Computed values

| formula | symmetry | system | lab value | theory | remark | result |
|---|---|---|---|---|---|---|
| CuTlO2 (copper thallium oxide) | No. 166 | - | - | HSE06 hybrid DFT | doubtful | calculated VBM–CBM gap 0.31 eV |
| ZnMgSSe | No. 115 | under biaxial strain of +1% in the (001) plane | - | r2SCAN0 | - | calculated E_g (direct) 4.229 eV |
| Sr2CdO3 (strontium cadmium oxide) | No. 44 | - | - | DFT (PBEsol) | - | ΔH_f -2.21 eV/atom |
| CaMgAl4 | F-43m | - | - | mBEEF | - | average volume per atom 20.0 A^3/atom |
| Hf-Mo compound Hf2Mo | No. 63 | -1% [010] uniaxial strain | - | HSE12 | - | average volume per atom 20.0 A^3/atom |
| LiCd2GaO4 | I-42m | - | - | r2SCAN meta-GGA | - | lowest Γ-point phonon frequency excluding acoustic modes (imaginary reported as negative) 108.2 cm⁻¹ |
| dehydroxylated pyrophyllite (Al2Si4O11) | No. 2 | +0.75% [010] uniaxial strain | unstrained Al2Si4O11 (P-1): volume 13.06 Å³/atom (diffraction) | r2SCAN+D3(BJ) | - | average volume per atom 12.8 A^3/atom |
| CsZnAgSe2 (cesium zinc silver selenide) | No. 67 | - | - | DFT (PBEsol) | - | bulk modulus B_0 21 GPa |
| Al2Na2STeSe2 | No. 5 | same cell size and shape as Ag2Al2STeSe2 | - | r2SCAN meta-GGA | - | average distance from each atom to its closest neighbor 2.403 Å; average distance from the Na site to its 4 nearest neighbors 2.758 Å |
| Mg4CsP2As | No. 123 | - | - | SevenNet-0+D3(BJ) (machine-learned potential) | - | ΔH_f -0.63 eV/atom |
| Pb4SSe2Te | No. 160 | - | - | DFT (PBEsol) | - | average volume per atom 28.9 A^3/atom |
| TiS2 | P42/mnm | at 4 GPa | TiS2 (C2/m) at ambient pressure: volume 39.12 Å³/atom (diffraction) | GFN1-xTB (tight binding) | doubtful: it relaxed to a cell whose proportions differ from the given one's by over 8% | average volume per atom 17.4 A^3/atom |
| CaAg2Au3 | R3m | - | - | r2SCAN meta-GGA | - | average volume per atom 19.8 A^3/atom |
| Pt-Ni-Ga compound Pt2NiGa | No. 123 | sheared by +6.75% between the [001] and [100] axes | - | LDA (VWN) | - | net magnetic moment μ 0.00 μB per atom |
| Y-Mn-Pb compound YMn2Pb2 | No. 139 | - | - | PET-OMat-S (machine-learned potential) | not the ground state | ΔH_f 0.12 eV/atom |
| LiCd2GaS4 (lithium cadmium gallium sulfide) | No. 121 | under biaxial strain of -1.5% in the (001) plane | - | DFT (PBEsol) | - | calculated VBM–CBM gap 1.93 eV |
| YHfNb2Ge2 (yttrium hafnium niobium germanide) | No. 99 | - | - | BEEF-vdW | - | average volume per atom 19.8 A^3/atom |
| LaAcCs2TeS3 | No. 6 | - | - | DFT (PBEsol) | - | average volume per atom 35.2 A^3/atom |
| WSTe | R3m | - | - | rev-vdW-DF2 | without LO-TO splitting | top zone-centre optical mode 385 cm⁻¹ |
| TlLi2PBr6 | No. 148 | - | - | HSE06 hybrid DFT | - | calculated VBM–CBM gap 2.83 eV |
| Au-Cu-Sn compound AuCu4Sn3 | No. 25 | - | - | MS-B86bl | doubtful: it includes the strain energy of another functional's geometry | ΔH_f 0.00 eV/atom |
| delafossite silver aluminium oxide | No. 166 | pressure: 3 GPa | AgAlO2 (P63/mmc) at ambient pressure: volume 11.09 Å³/atom (diffraction) | DFT-LDA | - | average volume per atom 10.5 A^3/atom |
| Zr3S2Se4 | P-3m1 | - | - | HLE17 | - | calculated VBM–CBM gap 0.66 eV |
| Pt2PdB (platinum palladium boride) | No. 74 | - | - | PET-MAD-S 1.6 (machine-learned potential) | - | ΔH_f -0.21 eV/atom |